DFT results

formula	symmetry	case	method	remark	result	experimental value
BiGaS3	R3c	at 0.5 GPa	PBEsol	-	unit-cell edge length a 6.679 Å; cell parameter along the c axis 16.82 Å; crystal density 5.749 g/cm^3	-
CaFe2Nb2O9	Cmc21	-	PBE+U	-	unit-cell edge length a 24.22 Å; b lattice parameter 5.527 Å; cell parameter along the c axis 5.502 Å	-
MoNbN₂	Imm2	+3% (001) biaxial strain	r2SCAN	-	unit-cell edge length a 3.003 Å; b lattice parameter 11.76 Å; cell parameter along the c axis 4.948 Å; crystal density 8.248 g/cm^3; ⟨dNN⟩ 2.212 Å; shortest Mo–neighbor distance in the first coordination shell 2.209 Å	-
Pt₃SnSSe₇	P3m1	+0.8% (0001) biaxial strain	PBE+D3(BJ)	-	unit-cell edge length a 3.801 Å; cell parameter along the c axis 20.09 Å; crystal density 8.516 g/cm^3; ⟨dNN⟩ 2.563 Å; shortest Se–neighbor distance in the first coordination shell 2.528 Å; longest center-to-vertex distance in the Se coordination polyhedron 2.719 Å	-
Ga₁₂V₁₆Nd	R3m	-	PBE	-	unit-cell edge length a 13.56 Å; cell parameter along the c axis 8.158 Å	-
VPbO₂S	P4/mmm	at p = 6 GPa	PBE	-	unit-cell edge length a 3.866 Å; cell parameter along the c axis 4.787 Å; crystal density 7.479 g/cm^3; ⟨dNN⟩ 2.185 Å; shortest Pb–neighbor distance in the first coordination shell 2.734 Å; longest center-to-vertex distance in the Pb coordination polyhedron 2.734 Å	-
Zr₂Pb₄Sb₂O₁₃	Imm2	at p = 9 GPa	r2SCAN	-	unit-cell edge length a 7.422 Å; b lattice parameter 7.418 Å; cell parameter along the c axis 10.50 Å; crystal density 8.403 g/cm^3; ⟨dNN⟩ 2.053 Å; shortest Zr–neighbor distance in the first coordination shell 2.037 Å	-
VLaO₂S	P4/mmm	-	PBEsol	-	unit-cell edge length a 3.915 Å; cell parameter along the c axis 4.606 Å; crystal density 5.972 g/cm^3; ⟨dNN⟩ 2.189 Å; shortest V–neighbor distance in the first coordination shell 1.958 Å; longest center-to-vertex distance in the V coordination polyhedron 1.958 Å	-
B13N2	R-3m	-	r2SCAN	-	unit-cell edge length a 5.482 Å; cell parameter along the c axis 12.38 Å; crystal density 2.605 g/cm^3; ⟨dNN⟩ 1.598 Å; shortest N–neighbor distance in the first coordination shell 1.418 Å; longest center-to-vertex distance in the N coordination polyhedron 1.569 Å	a = 5.446, c = 12.265 Å (297 K, diffraction), density 2.666 g/cm³
NbHf₃O₈	P-4m2	-1% (001) biaxial strain	PBE	-	unit-cell edge length a 3.560 Å; cell parameter along the c axis 10.49 Å; crystal density 9.450 g/cm^3; ⟨dNN⟩ 2.051 Å; shortest Hf–neighbor distance in the first coordination shell 2.056 Å; longest center-to-vertex distance in the Hf coordination polyhedron 2.057 Å	-
MoCrCa₂O₈	I-4m2	-	r2SCAN	doubtful	unit-cell edge length a 7.318 Å; cell parameter along the c axis 6.447 Å; crystal density 3.425 g/cm^3; ⟨dNN⟩ 1.823 Å	-
Ge₂Y₂Te₅	P-3m1	-	rVV10	-	unit-cell edge length a 4.364 Å; cell parameter along the c axis 17.56 Å; crystal density 5.509 g/cm^3; ⟨dNN⟩ 3.032 Å; shortest Y–neighbor distance in the first coordination shell 2.994 Å; longest center-to-vertex distance in the Y coordination polyhedron 3.251 Å	-
B3 zinc(II) oxide	-	-	PBEsol	-	unit-cell edge length a 4.551 Å; crystal density 5.734 g/cm^3; ⟨dNN⟩ 1.971 Å; shortest Zn–neighbor distance in the first coordination shell 1.971 Å; longest center-to-vertex distance in the Zn coordination polyhedron 1.971 Å	a = 4.47 Å (zinc-blende); ZnO (phase not stated): density 5.68 g/cm³ (single crystal, hexagonal, class 6mm)
praseodymium cuprate (Pr₂CuO₄)	I4/mmm	-	PBEsol	-	unit-cell edge length a 3.910 Å; cell parameter along the c axis 11.71 Å; crystal density 7.594 g/cm^3; ⟨dNN⟩ 2.158 Å	a = 3.96, c = 12.236 Å (298 K, X-ray powder diffraction)
ZnMg₅O₆	C2/m	uniaxial strain ∥ [100]: -2.4%	PBEsol	-	unit-cell edge length a 12.69 Å; b lattice parameter 3.007 Å; cell parameter along the c axis 6.000 Å; crystal density 4.212 g/cm^3; ⟨dNN⟩ 2.057 Å; shortest Zn–neighbor distance in the first coordination shell 2.077 Å	-
Cu₃Ni₃Co₂	P4mm	-1% (110) biaxial strain	PBEsol	-	unit-cell edge length a 2.476 Å; cell parameter along the c axis 13.90 Å; crystal density 9.448 g/cm^3; ⟨dNN⟩ 2.428 Å; shortest Ni–neighbor distance in the first coordination shell 2.409 Å; longest center-to-vertex distance in the Ni coordination polyhedron 2.496 Å	-
GaInSTe	Pmn2₁	-	PBEsol	-	unit-cell edge length a 4.076 Å; b lattice parameter 10.64 Å; cell parameter along the c axis 4.619 Å; crystal density 5.703 g/cm^3; ⟨dNN⟩ 2.590 Å; shortest Te–neighbor distance in the first coordination shell 2.666 Å	-
CaMnF4	I4/mcm	-	PBE+U	-	unit-cell edge length a 5.425 Å; cell parameter along the c axis 10.80 Å	-
NiCo₅Nb₂Ti₂	P4/mmm	-	PBE	-	unit-cell edge length a 3.049 Å; cell parameter along the c axis 14.24 Å; crystal density 7.965 g/cm^3; ⟨dNN⟩ 2.556 Å; shortest Nb–neighbor distance in the first coordination shell 2.545 Å; longest center-to-vertex distance in the Nb coordination polyhedron 2.686 Å	-
Sr₅Sb₃O₁₂	P-1	uniaxial strain ∥ [010]: +0.8%	PBE	-	unit-cell edge length a 5.877 Å; b lattice parameter 6.035 Å; cell parameter along the c axis 8.379 Å; crystal density 5.562 g/cm^3; ⟨dNN⟩ 2.150 Å; shortest Sr–neighbor distance in the first coordination shell 2.385 Å	-
PtMn₆Ge₂O₉	Fm-3m	-	PBE+U	-	unit-cell edge length a 10.09 Å	-
Sn₂Co₃	R-3m	+4.5% (0001) biaxial strain	PBEsol	-	unit-cell edge length a 5.446 Å; cell parameter along the c axis 18.24 Å; crystal density 8.808 g/cm^3; ⟨dNN⟩ 2.538 Å; shortest Co–neighbor distance in the first coordination shell 2.492 Å; longest center-to-vertex distance in the Co coordination polyhedron 2.867 Å	-
CoNiO2	R-3m	+0.75% uniaxial strain along [0001]	PBEsol	-	unit-cell edge length a 2.836 Å; cell parameter along the c axis 15.16 Å; crystal density 7.059 g/cm^3; ⟨dNN⟩ 2.060 Å; shortest Ni–neighbor distance in the first coordination shell 2.052 Å; longest center-to-vertex distance in the Ni coordination polyhedron 2.052 Å	-
Pb₂NaO₆I	Fm-3m	-	PBE	-	unit-cell edge length a 8.275 Å; crystal density 7.741 g/cm^3; ⟨dNN⟩ 2.138 Å	-